Computed values

SrNb2O6 (strontium metaniobate) (No. 162); GGA-PBEsol; atomic volume 14.2 Å^3/atom [observed: SrNb2O6 (P21/c): volume = 13.18 Å³/atom (diffraction)]